Simulation summary

We ran HSE on Ti$_2$V$_2$C$_3$N [Cmmm, orthorhombic] and found that its heat of formation is -0.95 eV per atom.
When NaLaTe$_2$ [P-3m1, trigonal] is calculated with HSE12, the calculated smallest direct gap is 2.822 eV.
We ran OFR2 on Cu10InSn [C2/m] (-1.6% biaxial strain in the (010) plane) and found that its electronic DOS in a window of about ±0.4 eV centered on the Fermi energy is 0.281 states/eV per atom.
When RhCuAl$_4$ [P3m1, trigonal] is calculated with GGA-PBEsol, the average volume per atom is 14.7 A^3/atom.
When GeSnO$_4$ [Cc, monoclinic] is calculated with WC, the calculated smallest direct gap is 2.757 eV.
We ran HSE06+D3(BJ) on TiSnS4 [P-3m1] (+2.25% biaxial strain in the (0001) plane, other dimensions held) and found that its calculated smallest direct gap is 1.395 eV.
We ran AM05 on rutile SnO2 [P42/mnm] (-0.8% uniaxial strain along [110]) and found that its wavenumber of the lowest-lying optical phonon at the Brillouin zone centre (negative if imaginary) is 105.9 cm⁻¹.
When Pb$_5$SnS$_4$Se$_2$ [P-3m1, trigonal] is calculated with PET-OMAD-S (machine-learned potential), the average volume per atom is 26.2 A^3/atom.
We ran HSE on Ag$_3$In$_2$GaO$_6$ [C2/m, monoclinic] and found that its calculated bandgap is 1.72 eV.
When TlHCl [I4/mmm, tetragonal] is calculated with DFT-LDA, the average volume per atom is 22.7 A^3/atom.
When NiCo$_2$Si$_2$ [P3m1, trigonal] is calculated with HSE, the bulk modulus is 219 GPa.
We ran r2SCAN+D3(BJ) on CsRb$_2$LiF$_4$ [Imm2, orthorhombic] and found that its average volume per atom is 19.8 A^3/atom.
When Ti$_6$Mn$_3$Al$_2$Tl [Cmmm, orthorhombic] is calculated with r²SCAN, the heat of formation is -0.21 eV per atom.
When trigonal Rb₄SeSO₆ [P3m1] is calculated with r²SCAN (remark: doubtful), the reciprocal of the direction-averaged inverse hole effective mass is 5.214 m₀.
When Y2Ru3Pt [R-3m] is calculated with HSE, the wavenumber of the lowest-lying optical phonon at the Brillouin zone centre (negative if imaginary) is 93.00 cm⁻¹.
We ran GGA-PBEsol on CsCu$_3$S$_2$ [C2/m, monoclinic] (remark: without LO-TO splitting) and found that its highest Γ-point phonon frequency is 326 cm⁻¹.
When Sc$_2$Co [I4/mcm, tetragonal] is calculated with MS-B86bl, the electronic DOS in a window of about ±0.2 eV centered on the Fermi energy is 1.156 states/eV per atom.
We ran PBEsol on HSE06 bands with spin–orbit coupling on In$_2$S$_3$ [Imm2, orthorhombic] (+2% uniaxial strain along [100]) and found that its isotropic average of the electron mobility at T = 300 K is 169.6 cm²/(V s), its μ$_e$ along the stress axis at 300 K is 152.2 cm²/(V s) and its average μ$_e$ perpendicular to the stress direction at T = 300 K is 178.2 cm²/(V s). As measured, In2S3 (I41/amd) has an electron mobility of 17.6 cm²/(V s) (n-type).
We ran SCAN+rVV10 on rhombohedral graphite (C) [R-3m, rhombohedral] (-0.8% biaxial strain in the (0001) plane) and found that its average volume per atom is 8.6 A^3/atom. Experimentally, unstrained C (R-3m) has a volume of 8.74 Å³/atom (diffraction).
We ran SCAN+rVV10 on CsRbAuSb [P2$_1$/m, monoclinic] and found that its average volume per atom is 39.3 A^3/atom.
We ran HSE06+BSE on MgSiO$_3$ ilmenite (+2.25% shear strain between [11-20] and [0001]) and found that its index of refraction at 589 nm (excitons included) is 1.790. In experiments on unstrained MgSiO3 (clinoenstatite), the refractive index is 1.654 (at 589 nm, single value for biaxial crystal).
We ran HSE on Y$_5$InN$_6$ [P2/m, monoclinic] (+2.4% biaxial strain in the (010) plane, other dimensions held) (remark: without LO-TO splitting) and found that its highest Γ-point phonon frequency is 561 cm⁻¹.
We ran PET-OMAD-S+D3(BJ) (machine-learned potential) on GeSiC2 [P-6m2] (+0.5% uniaxial strain along [1-100]) and found that its average volume per atom is 14.1 A^3/atom.
We ran r²SCAN on Cd6Te4SSe [Cm] and found that its average volume per atom is 32.3 A^3/atom.